DFT (PBEsol) gives PtIrAl$_2$ (I-4m2, #119) a second-order elastic constant C$_{13}$ of 155.3 GPa, a second-order elastic constant C$_{33}$ of 302.3 GPa, a second-order elastic constant C$_{44}$ of 14.49 GPa, a direction-averaged Drude plasma frequency of 5.292 eV, a bare in-plane plasma frequency ω$_p$,ab of 5.513 eV and a c-axis unscreened plasma energy of 4.820 eV.
DFT (PBEsol) predicts that NaLuTe2 (P-3m1) has a second-order elastic constant C$_{13}$ of 16.28 GPa, a second-order elastic constant C$_{33}$ of 54.17 GPa, a second-order elastic constant C$_{44}$ of 18.43 GPa, a ν (Hill average) of 0.244, a polycrystalline longitudinal sound velocity of 3.087 km s⁻¹ and a polycrystalline shear wave velocity of 1.795 km s⁻¹.
DFT (r2SCAN) predicts that TaRh (P4/mmm, #123) has a second-order elastic constant C$_{13}$ of 190.2 GPa, a second-order elastic constant C$_{33}$ of 418.8 GPa, a second-order elastic constant C$_{44}$ of 114.6 GPa, a ν (Hill average) of 0.347, a polycrystalline longitudinal sound velocity of 4.980 km s⁻¹ and a polycrystalline shear wave velocity of 2.410 km s⁻¹.
r2SCAN+D3(BJ) predicts that TiSn3S3Se5 (P3m1) has a second-order elastic constant C$_{13}$ of 11.14 GPa, a second-order elastic constant C$_{33}$ of 30.83 GPa, a second-order elastic constant C$_{44}$ of 9.08 GPa and a ν (Hill average) of 0.241.
DFT (r2SCAN) predicts that PbSiS4 (No. 82) has a second-order elastic constant C$_{13}$ of 19.10 GPa, a second-order elastic constant C$_{33}$ of 32.77 GPa, a second-order elastic constant C$_{44}$ of 19.00 GPa, a ν (Hill average) of 0.250, a polycrystalline longitudinal sound velocity of 2.928 km s⁻¹ and a polycrystalline shear wave velocity of 1.691 km s⁻¹.
DFT (PBEsol) gives Ga$_2$AlBN$_4$ (R3m, #160) a second-order elastic constant C$_{13}$ of 100.1 GPa, a second-order elastic constant C$_{33}$ of 519.6 GPa, a second-order elastic constant C$_{44}$ of 98.49 GPa, a ν (Hill average) of 0.329, an empirical Vickers hardness estimate of 12.52 GPa and a polycrystalline longitudinal sound velocity of 8.107 km s⁻¹.
DFT (PBEsol) predicts that Na$_2$Fe$_2$OSe$_2$ (I4/mmm, #139) has a second-order elastic constant C$_{13}$ of 21.92 GPa, a second-order elastic constant C$_{33}$ of 72.11 GPa, a second-order elastic constant C$_{44}$ of 19.39 GPa, a highest spin magnetic moment among all atomic sites of 3.126 μ_B, a ν (Hill average) of 0.258 and a polycrystalline longitudinal sound velocity of 4.240 km s⁻¹. Experimentally, it has an ordered moment of 3 μB (powder, for Fe, 57Fe Mössbauer hyperfine field extrapolated to 0 K).
DFT (PBEsol) gives Be$_2$LiGaSe$_4$ (I-42m, #121) a second-order elastic constant C$_{13}$ of 45.52 GPa, a second-order elastic constant C$_{33}$ of 96.35 GPa, a second-order elastic constant C$_{44}$ of 38.49 GPa, a ν (Hill average) of 0.277, a polycrystalline longitudinal sound velocity of 4.811 km s⁻¹ and a polycrystalline shear wave velocity of 2.673 km s⁻¹.
DFT (PBEsol) gives KMg$_4$SbBi$_2$ (P4/mmm, #123) a second-order elastic constant C$_{13}$ of 10.78 GPa, a second-order elastic constant C$_{33}$ of 38.12 GPa, a second-order elastic constant C$_{44}$ of 2.62 GPa and a ν (Hill average) of 0.336.
DFT (PBEsol) predicts that Al2GaInSb4 (#115) has a second-order elastic constant C$_{13}$ of 38.51 GPa, a second-order elastic constant C$_{33}$ of 74.39 GPa, a second-order elastic constant C$_{44}$ of 34.37 GPa, a ν (Hill average) of 0.274, an empirical Vickers hardness estimate of 4.098 GPa and a polycrystalline longitudinal sound velocity of 4.179 km s⁻¹.
DFT (PBEsol) gives KLuO2 (P63/mmc) a second-order elastic constant C$_{13}$ of 35.61 GPa, a second-order elastic constant C$_{33}$ of 167.4 GPa, a second-order elastic constant C$_{44}$ of 35.51 GPa, a ν (Hill average) of 0.248, a polycrystalline longitudinal sound velocity of 4.984 km s⁻¹ and a polycrystalline shear wave velocity of 2.884 km s⁻¹.
DFT (PBEsol) gives MgCd$_3$STe$_3$ (P3m1, #156) a second-order elastic constant C$_{13}$ of 29.52 GPa, a second-order elastic constant C$_{33}$ of 69.37 GPa, a second-order elastic constant C$_{44}$ of 11.77 GPa, a ν (Hill average) of 0.352, a polycrystalline longitudinal sound velocity of 3.435 km s⁻¹ and a polycrystalline shear wave velocity of 1.640 km s⁻¹.
DFT (PBEsol) gives NbMo$_2$CrO$_6$ (R3, #146) (remark: doubtful) a second-order elastic constant C$_{13}$ of 205.6 GPa, a second-order elastic constant C$_{33}$ of 507.1 GPa, a second-order elastic constant C$_{44}$ of 172.8 GPa, a highest spin magnetic moment among all atomic sites of 1.380 μ_B, a ν (Hill average) of 0.373 and a polycrystalline longitudinal sound velocity of 6.680 km s⁻¹.
hybrid DFT (HSE06) predicts that La$_2$AsTe (P4/mmm, #123) has a second-order elastic constant C$_{13}$ of 18.44 GPa, a second-order elastic constant C$_{33}$ of 160.4 GPa, a second-order elastic constant C$_{44}$ of 23.00 GPa, a ν (Hill average) of 0.263, a polycrystalline longitudinal sound velocity of 4.272 km s⁻¹ and a polycrystalline shear wave velocity of 2.422 km s⁻¹.
DFT (PBEsol) predicts that Ga$_2$Al$_4$P$_3$As$_3$ (P-4m2, #115) has a second-order elastic constant C$_{13}$ of 58.22 GPa, a second-order elastic constant C$_{33}$ of 118.3 GPa, a second-order elastic constant C$_{44}$ of 56.57 GPa, a ν (Hill average) of 0.263, an empirical Vickers hardness estimate of 6.678 GPa and a polycrystalline longitudinal sound velocity of 6.152 km s⁻¹.
hybrid DFT (HSE06) predicts that B$_2$Al$_4$Sb$_5$As (P3m1, #156) has a second-order elastic constant C$_{13}$ of 34.34 GPa, a second-order elastic constant C$_{33}$ of 160.6 GPa, a second-order elastic constant C$_{44}$ of 36.14 GPa, a ν (Hill average) of 0.241, an empirical Vickers hardness estimate of 6.407 GPa and a polycrystalline longitudinal sound velocity of 5.191 km s⁻¹.
DFT (PBEsol) predicts that Mg$_2$LiGaS$_4$ (I-42m, #121) has a second-order elastic constant C$_{13}$ of 45.69 GPa, a second-order elastic constant C$_{33}$ of 64.94 GPa, a second-order elastic constant C$_{44}$ of 29.81 GPa, a ν (Hill average) of 0.333, a polycrystalline longitudinal sound velocity of 5.567 km s⁻¹ and a polycrystalline shear wave velocity of 2.784 km s⁻¹.
DFT (r2SCAN) gives HfNbCN (P4/mmm, #123) a second-order elastic constant C$_{13}$ of 133.1 GPa, a second-order elastic constant C$_{33}$ of 561.4 GPa, a second-order elastic constant C$_{44}$ of 152.8 GPa, a ν (Hill average) of 0.239, a polycrystalline longitudinal sound velocity of 7.101 km s⁻¹ and a polycrystalline shear wave velocity of 4.159 km s⁻¹.
WC gives CsSn$_2$F$_5$ (I4/mmm, #139) a second-order elastic constant C$_{13}$ of 15.57 GPa, a second-order elastic constant C$_{33}$ of 40.75 GPa, a second-order elastic constant C$_{44}$ of 8.02 GPa, a ν (Hill average) of 0.311, a polycrystalline longitudinal sound velocity of 3.362 km s⁻¹ and a polycrystalline shear wave velocity of 1.761 km s⁻¹.
HSE12s+SOC predicts that BaPdZn$_2$ (R-3m, #166) has a second-order elastic constant C$_{13}$ of 20.96 GPa, a second-order elastic constant C$_{33}$ of 63.45 GPa, a second-order elastic constant C$_{44}$ of 8.36 GPa, a ν (Hill average) of 0.360, a polycrystalline longitudinal sound velocity of 3.225 km s⁻¹ and a polycrystalline shear wave velocity of 1.510 km s⁻¹.
DFT (PBEsol) gives TiTaN$_2$ (P-3m1, #164) a second-order elastic constant C$_{13}$ of 178.8 GPa, a second-order elastic constant C$_{33}$ of 713.6 GPa, a second-order elastic constant C$_{44}$ of 215.3 GPa, a ν (Hill average) of 0.219, a polycrystalline longitudinal sound velocity of 7.557 km s⁻¹ and a polycrystalline shear wave velocity of 4.531 km s⁻¹.
DFT (PBEsol) predicts that Tl2MgSiS4 (I-42m) has a second-order elastic constant C$_{13}$ of 18.54 GPa, a second-order elastic constant C$_{33}$ of 101.4 GPa, a second-order elastic constant C$_{44}$ of 4.30 GPa and a ν (Hill average) of 0.363.
DFT (PBEsol) predicts that WCu5 (R32) has a second-order elastic constant C$_{13}$ of 131.1 GPa, a second-order elastic constant C$_{33}$ of 300.2 GPa, a second-order elastic constant C$_{44}$ of 33.98 GPa, a highest spin magnetic moment among all atomic sites of 0.316 μ_B, a ν (Hill average) of 0.391 and a polycrystalline longitudinal sound velocity of 4.720 km s⁻¹.
hybrid DFT (HSE06) predicts that RbIBr$_2$ (R-3m, #166) has a second-order elastic constant C$_{13}$ of 5.03 GPa, a second-order elastic constant C$_{33}$ of 13.86 GPa, a second-order elastic constant C$_{44}$ of 4.37 GPa, a ν (Hill average) of 0.384, a polycrystalline longitudinal sound velocity of 1.684 km s⁻¹ and a polycrystalline shear wave velocity of 0.730 km s⁻¹.